RbGd3F10 (P63mc): calculated and measured properties

Volume: calculated: DFT (r2SCAN) 14.63 Å³/atom | expt.: 14.73 Å³/atom (293 K, diffraction)